DFT results

ScVSi4 (F222) was studied in DFT-PBE, where its N(E) within ~0.2 eV of E$_F$ equals 0.421 states/eV per atom. Within DFT (LDA), fcc Co (111) (8.0 Å thick layer) is found to have a N(E) within ~0.2 eV of E$_F$ of 0.874 states/eV per atom, a spin polarization near E$_F$ of -61.18 % and a max. atomic spin moment m$_s$ of 1.649 Bohr magnetons. Within DFT-r2SCAN, the (010) surface of TiAl2 (Cmmm) (18.2 Å film) is found to have a N(E) within ~0.2 eV of E$_F$ of 0.428 states/eV per atom. Within AM05, L10-ordered GaMn (110) (7.7 Å thick layer) is found to have a N(E) within ~0.2 eV of E$_F$ of 0.923 states/eV per atom, a spin polarization near E$_F$ of -11.95 % and a max. atomic spin moment m$_s$ of 3.143 Bohr magnetons. The (101) surface of Zr2Rh (I4/mcm) (6.3 Å film) was studied in DFT-PBEsol, where its N(E) within ~0.2 eV of E$_F$ equals 1.406 states/eV per atom. Ni$_2$B (101) (I4/mcm) (8.1 Å thick layer) was studied in WC, where its N(E) within ~0.2 eV of E$_F$ equals 0.634 states/eV per atom. Au$_2$Sc (001) (I4/mmm) (17.6 Å thick layer) was studied in DFT-PBE, where its N(E) within ~0.2 eV of E$_F$ equals 0.573 states/eV per atom. L10 PdFe (P4/mmm) was studied in DFT-r2SCAN, where its N(E) within ~0.2 eV of E$_F$ equals 0.574 states/eV per atom, its mean carrier speed at the Fermi energy equals 5.357 10⁵ m/s, its spin polarization near E$_F$ equals -55.05 % and its max. atomic spin moment m$_s$ equals 3.172 Bohr magnetons. In the lab, PdFe (P4/mmm) shows an ordered moment of 3.01 μB (for Fe, extrapolated from room temperature to 0 K, by neutron diffraction). FeB-type NiY was studied in DFT-PBE, where its N(E) within ~0.2 eV of E$_F$ equals 0.752 states/eV per atom. Within optB88-vdW, MgSb$_2$ (010) (P2$_1$/m) (6.0 Å thick layer) is found to have a N(E) within ~0.2 eV of E$_F$ of 0.346 states/eV per atom. A (110)-oriented film of ordered Hg$_{0.5}$Mg$_{0.5}$S (film thickness ~11 Å, {100}-oriented with respect to the parent cubic axes, Pb in place of the outermost Hg) was studied in DFT-PBEsol, where its N(E) within ~0.2 eV of E$_F$ equals 0.081 states/eV per atom. Within DFT-PBEsol, the (11-20) surface of TaSiC2 (R3m) (8.0 Å film) is found to have a N(E) within ~0.2 eV of E$_F$ of 0.233 states/eV per atom.